Calculated properties

Calculations on Mg₃TiH₈ (space group Pm-3m) with DFT-HSE06 yield a calculated minimum direct band gap of 0.14 eV.

Calculations on Na₃Mn₂SbO₆ (space group C2/m) with DFT-r2SCAN yield a calculated minimum direct band gap of 1.23 eV.

With DFT-HSE06, we obtain for AlB₄O₆N (space group F-43m) a calculated minimum direct band gap of 8.90 eV.

With DFT-r2SCAN, we obtain for RbLi₂YF₆ (space group P2/c) a calculated minimum direct band gap of 7.49 eV.

Calculations on NaTh₃PSe₅ (space group Pmn2₁) with DFT-HSE06 yield a calculated minimum direct band gap of 0.62 eV.

Calculations on ScBeCF (space group P-3m1) with DFT-HSE06 yield a calculated minimum direct band gap of 3.12 eV.

Experiment gives SnCl2 (Pnma) a band gap of 3.9 eV and a band gap of 3.9 eV (300 K, diffuse reflectance). With DFT-HSE06, we obtain for SnCl₂ (space group P3) a calculated minimum direct band gap of 3.92 eV and a bandgap calculated with spin–orbit coupling (SOC) of 3.70 eV.

As measured, LaLuO3 (Pnma) has an optical gap of 5.6 eV (perovskite). With DFT-HSE06, we obtain for LaLuO₃ (space group Pnma) a calculated minimum direct band gap of 6.36 eV and a density of 8.19 g cm⁻³.

With r2SCAN+D4, we obtain for Si₃(NH₃)NH₄Br₇ (space group P1) a calculated minimum direct band gap of 3.77 eV.

Calculations on CoNbO₄ (space group P-42₁m) with r2SCAN+U yield a calculated minimum direct band gap of 2.14 eV.

In experiments on Ga2Te3 (α, F-43m), the density is 5.57 g/cm³ (300 K). Calculations on Ga₂Te₃ (space group Cc) with HSEsol yield a calculated minimum direct band gap of 1.49 eV, a density of 5.66 g cm⁻³ and a signed distance to the hull of all other phases (positive above) of -2 meV atom⁻¹.

With DFT-HSE06, we obtain for LiLu2SbO6 (space group R3) a calculated minimum direct band gap of 5.46 eV and a density of 7.60 g cm⁻³.

With r2SCAN+U, we obtain for CrMoO₄ (space group Pnc2) a calculated minimum direct band gap of 0.99 eV.

With DFT-r2SCAN, we obtain for BaSnF₄ (space group P4/nmm) a calculated minimum direct band gap of 4.06 eV.

Calculations on Ba2InO3F (space group P4/nmm) with DFT-HSE06 yield a calculated minimum direct band gap of 4.44 eV.

Calculations on SrTiF₆ (space group R-3) with PBE0 yield a calculated minimum direct band gap of 7.62 eV, a density of 3.93 g cm⁻³ and a signed distance to the hull of all other phases (positive above) of 44 meV atom⁻¹.